Benchmark for Er2B2O5Cl2 (Pbam)

### Volume
| source | value | notes |
|---|---|---|
| expt. | 17.85 Å³/atom | diffraction |
| DFT (r2SCAN) | 17.62 Å³/atom | calculated |